Within PET-OMAD-S (machine-learned potential), Al2 Bi2 Li3 (space group C2/m) is found to have a volume of 22.7 Å3/atom.
Within PET-OMat-S (machine-learned potential), Pd1 Pt1 Si1 Sn1 (space group Pmc21) is found to have a volume of 17.9 Å3/atom.
Within PET-OMAD-S (machine-learned potential), LiLaZn4Ge4 (space group P4mm) (+3% uniaxial strain along [110]) is found to have a volume of 18.9 Å3/atom.
Ge3 Sn5 (space group Cm) (Cm ordered phase, 62% dissimilar pairs) was studied in MACE-MPA-0 (machine-learned potential), where its volume equals 30.7 Å3/atom.
Within PBEsol, α-MgH2 (space group P42/mnm) is found to have a volume of 10.0 Å3/atom. When it is measured, the volume is 10.27 Å³/atom (diffraction).
Cd3 S1 Se1 Te1 (space group Cm) (Cm ordered phase, 57% dissimilar pairs) was studied in PBEsol, where its volume equals 28.8 Å3/atom.
Ag1 Mg2 Pd1 (space group P4/mmm) (+3.6% equibiaxial strain in (110)) was studied in PET-OMat-S (machine-learned potential), where its volume equals 18.1 Å3/atom.
Within PET-MAD-S 1.6 (machine-learned potential), rhombohedral elemental antimony (space group R-3m) is found to have a volume of 31.7 Å3/atom. As measured, it has a volume of 30.20 Å³/atom (diffraction).
BaFe2NbO6 (space group R3) was studied in SevenNet-0 (machine-learned potential), where its volume equals 13.4 Å3/atom.
Al3 In1 N4 (space group Pm) was studied in PET-MAD-S 1.6+D3(BJ) (machine-learned potential), where its volume equals 11.5 Å3/atom.
RuIr3O8 (space group R-3) was studied in PBE, where its volume equals 9.9 Å3/atom.
Cd3 Se1 Te2 (space group P3m1) was studied in PET-MAD-S 1.6 (machine-learned potential), where its volume equals 33.1 Å3/atom.